Computed values

wolfram (I4/mmm); DFT (r2SCAN); volume: 16.3 A^3/atom; vs observed: W (Im-3m): volume 15.85 Å³/atom (diffraction)